compound & symmetry & system & experiment & method & result \\
\hline
NiO & No. 166 & - & ordered moment 2 μB (rhombohedral, for Ni, neutron diffraction) & LAK & maximum spin magnetic moment on a single atom 1.583 μB \\
rhombohedral Br$_{3}$Cr & - & - & ordered moment 2.83 μB (rhombohedral BiI3 type, for Cr, polarized neutron diffraction) & vdW-DF2 & maximum spin magnetic moment on a single atom 3.168 μB \\
hexagonal In$_{2}$S$_{4}$Zn & No. 186 & ultrathin sheet, 1 layer & In2S4Zn (hexagonal layered, P63mc): optical gap 2.98 eV (few layers, 2 layers, optical absorption) & LDA & calculated band gap 0.00 eV \\
Al$_{2}$Mg & No. 65 & neutral Al vacancy (site 2 of 3), 36-atom cell & - & r²SCAN & mean density of states in a window of roughly ±0.4 eV centred on E$_{F}$ 0.388 states/eV per atom \\
BrClH$_{2}$Sr$_{2}$ & No. 99 & - & - & PBEsol+D3 & electron effective mass 0.51 m0 \\
ordered In$_{0.2}$Ga$_{0.8}$As & No. 160 & (11$\bar{2}$0) surface plane, 4.1 Å film & - & PBEsol & mean NN distance 2.418 Å; slab thickness d between the centres of the outermost atoms 2.889 Å; minimum nearest-neighbour distance 2.394 Å \\
rock-salt HfN & Fm-3m & (001) surface, 9.0 Å film & HfN (Fm-3m): work function 3.7 eV & PBEsol & WF 2.26 eV \\
SiTi & No. 225 & (110) surface plane, 5.4 Å film & bulk SiTi (Pnma): band gap 0 eV (metallic, no gap) & PBEsol & calculated band gap 0.00 eV \\